First-principles data

## Mg3PI3 in Pm
HSE06 results
calculated smallest direct gap: 3.242 eV

## 1T-S$_{2}$Ta, +2.4% biaxial strain in the (0001) plane
rVV10 results
lowest optical phonon at the zone centre (negative if imaginary): 184.0 cm⁻¹

## CoMoRu$_{4}$ in R3, -0.8% biaxial strain in the (0001) plane
PET-OMat-S (machine-learned potential) results
lowest optical phonon at the zone centre (negative if imaginary): 143.7 cm⁻¹

## ordered LiCl$_{0.5}$I$_{0.5}$ in I$\bar{4}$2d, +3% biaxial strain in the (001) plane, other dimensions held
r2SCAN results
energy relative to the unstrained cell: 5.879 meV/atom
mean in-plane stress, positive in tension: 1.123 GPa

## HgZn3Se4 in P-43m, on the lattice of HgZn3S4
r2SCAN results
remark: without LO-TO splitting
highest zone-center phonon frequency: 272 cm⁻¹

## CGe$_{3}$Pb$_{4}$ in P$\bar{4}$m2, +3% biaxial strain in the (001) plane
HSEsol results
density of states within about 0.2 eV of the Fermi level: 0.230 states/eV per atom
energy relative to the unstrained cell: 11.40 meV/atom
mean in-plane stress, positive in tension: 2.045 GPa

## massicot (OPb), +1% biaxial strain in the (100) plane
HSE12 results
calculated band gap: 3.3 eV
measured: unstrained OPb (Pbcm): band gap = 2.7 eV (at an unstated temperature)

## AuNb$_{2}$Ti$_{3}$ in P4/mmm
PBEsol results
bulk modulus: 152 GPa